{"compound": "In3GaP3As", "space_group": "Cm", "system": "(001)-plane biaxial strain: -1.2%", "method": "HSE06 hybrid DFT", "theoretical band gap [eV]": 1.17}
{"compound": "ordered PbGe0.25Sn0.75", "space_group": "P-43m", "method": "DFT (PBEsol)", "lowest optical phonon at the zone centre (negative if imaginary) [cm⁻¹]": 16.18}
{"compound": "In2Ga2PAs3", "space_group": "P3m1", "method": "PET-OMAD-S (machine-learned potential)", "remark": "without LO-TO splitting", "top optical phonon [cm-1]": 315}
{"compound": "Ta2Nb2CN", "space_group": "P3m1", "method": "vdW-DF3-opt1", "volume [Å³/atom]": 13.6}
{"compound": "BeCaSnSiP4", "space_group": "I-4", "method": "DFT (PBEsol)", "remark": "doubtful", "hole mass (harmonic mean over directions) [m_e]": 0.526}
{"compound": "PtPN", "space_group": "P213", "method": "DFT (PBEsol)", "hole mass (harmonic mean over directions) [m_e]": 0.407, "shear modulus (Hill average) [GPa]": 136.2, "Young's modulus (Hill average) [GPa]": 343.9, "highest zone-centre vibration of the computed cell [cm⁻¹]": 806.6, "energy of mixing from PtN2 and PtP2 in the Pa-3 structure [meV/atom]": -104.7, "Poisson's ratio (Hill average)": 0.263}
{"compound": "MoPt2Se4Te2", "space_group": "C2/m", "method": "rVV10", "density [g/cm³]": 8.020, "mean distance to the nearest neighbour [Å]": 2.630, "lattice constant a [Å]": 6.823, "lattice constant b [Å]": 11.55, "lattice constant c [Å]": 5.569, "β of the conventional cell [°]": 93.72}
{"compound": "YLuV2O8", "space_group": "I-4m2", "method": "MS0", "energy of formation [eV/atom]": -3.19}
{"compound": "Sc4C2SbP", "space_group": "P-6m2", "method": "WC", "density of states within about 0.2 eV of the Fermi level [states/eV per atom]": 0.273}
{"compound": "HfZr2S2Se4", "space_group": "P3m1", "method": "HSE06+D3(BJ)", "theoretical smallest direct gap [eV]": 1.622, "hole mass (harmonic mean over directions) [m_e]": 0.275}
{"compound": "CoV2S6", "space_group": "C2/m", "method": "r2SCAN+D3(BJ)", "volume [Å³/atom]": 17.2}
{"compound": "alpha′-gallium(III) sulfide", "space_group": "Cc", "system": "(001)-plane biaxial strain: -1.2%", "method": "DD-RSH-CAM", "theoretical band gap [eV]": 3.53, "measured": "unstrained Ga2S3 (monoclinic, Cc): band gap 3.05 eV (single crystal, 300 K, thermoreflectance)"}
{"compound": "NO2", "space_group": "P-1", "system": "at 4 GPa", "method": "HSE06+D3", "volume [Å³/atom]": 10.9, "measured": "NO2 (P21/c) at ambient pressure: volume 13.54 Å³/atom (228 K, diffraction)"}
{"compound": "ordered Hg0.5Zn0.5Te", "space_group": "P-4m2", "method": "DFT (PBEsol)", "volume [Å³/atom]": 31.1}
{"compound": "BaSr2NiO4", "space_group": "C2/c", "method": "HSE06 hybrid DFT", "theoretical band gap [eV]": 3.27}
{"compound": "CdSiN2", "space_group": "I-4m2", "system": "on the lattice of CdCN2", "method": "HISS", "remark": "doubtful", "theoretical smallest direct gap [eV]": 1.608}